DFT results

1. (11-20) Zn3S2Te surface (No. 156), 7.9 Å film: optB88-vdW ionization potential 5.67 eV
2. Cu2HgSnSe2Te2 (No. 5), In substituting for Sn, 25% In: r2SCAN-L density of states within about 0.4 eV of the Fermi level 0.319 states/eV per atom
3. (11-20) Ca2Zn2SiGe surface (No. 187), 6.3 Å film: r2SCAN meta-GGA mean distance to the nearest neighbour 2.601 Å, distance between the film's outermost nuclei 4.670 Å, shortest distance between two atoms 2.332 Å
4. CsCuSe4 (P212121), neutral Cs vacancy, 48-atom cell: GGA-PBEsol mean outward shift of the defect site's first shell of neighbours -0.019 Å, largest shift of a host atom 0.107 Å
5. BiSbAs2Se2 (No. 12): r2SCAN+D3(BJ) density 6.508 g/cm³, mean distance to the nearest neighbour 2.609 Å, lattice constant a 20.80 Å, lattice constant b 5.615 Å, lattice constant c 5.791 Å, β of the conventional cell 105.5 °
6. (110) Pt3PdNi4 surface (No. 99), 9.5 Å film: GGA-PBEsol mean distance to the nearest neighbour 2.501 Å, distance between the film's outermost nuclei 7.696 Å, shortest distance between two atoms 2.322 Å
7. Ti5Ni6Al (Immm): EAM (force field) (remark: doubtful: it relaxed to a cell whose proportions differ from the given one's by over 8%) volume 14.1 Å³/atom
8. (100) V2Pd surface (No. 129), 4.4 Å film: PET-OMat-S (machine-learned potential) surface energy 2.08 J/m2
9. LaLuW3O12 (No. 9): GGA-PBEsol (remark: doubtful) hole mass (harmonic mean over directions) 5.158 m_e
10. WSeTe (No. 12), 2D slab, 4 layers: vdW-DF calculated band gap 0.00 eV
11. SiO2 (No. 182), Mg substituting for Si, 8.33% Mg: r2SCAN meta-GGA net spin moment of the cell 2 μB, largest spin moment on one atom 0.379 μB
12. LiBa3Nb2O9 (P-3m1), neutral O vacancy (next to 1 Li and 1 Nb), 30-atom cell, from the pure elements: GGA-PBEsol formation energy -0.38 eV
13. KGdS2 (No. 166): GGA-PBEsol volume 25.6 Å³/atom [observed: volume 26.29 Å³/atom (293 K, diffraction)]
14. La6YS8 (I4/mmm): DFT-LDA density of states within about 0.4 eV of the Fermi level 0.411 states/eV per atom
15. (100) ScZrS surface (No. 129), 7.2 Å film: HSE06 hybrid DFT density of states within about 0.2 eV of the Fermi level 0.797 states/eV per atom
16. (110) SrPdTe surface (No. 109), 18.8 Å film: GGA-PBEsol electron affinity 3.38 eV
17. 1T-TaS2 (P-3m1), Sn substituting for Ta, 1 in 18: r2SCAN+rVV10 substitution energy 2.56 eV
18. Mn3FeZn2Al2 (No. 69): PBEsol+DMFT largest lasting moment of a d shell in the paramagnet 2.877 μB, largest instantaneous moment of a d shell 3.177 μB
19. CaPd4Ga2Al (R-3m), (10-10) surface, 6.2 Å film: HSE06 hybrid DFT density of states within about 0.2 eV of the Fermi level 0.382 states/eV per atom
20. WPd2Au2 (No. 8): r2SCAN meta-GGA volume 15.8 Å³/atom
21. (010) KLi2Sb surface (No. 59), 14.0 Å film: HSE06 hybrid DFT calculated band gap 1.54 eV
22. (010) In2TiF6 surface (No. 12), 7.5 Å film: HSE06 hybrid DFT electron affinity 3.86 eV
23. Cu10Sn3 (No. 176), Bi substituting for Sn, 1 in 6: r2SCAN meta-GGA substitution energy 1.08 eV
24. (010) Ga2Ge2O7 surface (No. 12), 12.8 Å film: GGA-PBEsol surface energy 0.86 J/m2
25. Nb3WSe8 (No. 8): r2SCAN+D3(BJ) volume 21.6 Å³/atom
26. TaSnS4 (C2/m), sheet, 3 layers: rVV10 mean distance to the nearest neighbour 2.503 Å, height between the outermost atoms 14.38 Å, mean spacing of the layers 5.725 Å
27. Fr2RuF6 (P-3m1): GGA-PBEsol density of states within about 0.4 eV of the Fermi level 0.465 states/eV per atom, spin polarisation near the Fermi level -99.74 %, largest spin moment on one atom 1.258 μB
28. Ti8C5 (No. 166), Zn substituting for Ti (3-fold site), 1 in 16: GGA-PBEsol substitution energy 2.12 eV
29. (010) Ag2CdGeSeTe3 surface (No. 8), 8.8 Å film: r2SCAN meta-GGA surface energy 0.35 J/m2
30. (001) TiTaMo2 surface (No. 63), 6.7 Å film: r2SCAN meta-GGA mean distance to the nearest neighbour 2.725 Å, distance between the film's outermost nuclei 4.513 Å, shortest distance between two atoms 2.696 Å
31. Sr2Ag2Ge (C2/c), (010) surface, 11.9 Å film: PET-OMAD-S (machine-learned potential) surface energy 0.65 J/m2
32. Nb6Mo5Al (No. 12), neutral vacant Mo site (site 3 of 3), 24-atom cell: r2SCAN meta-GGA mean outward shift of the defect site's first shell of neighbours -0.018 Å, largest shift of a host atom 0.079 Å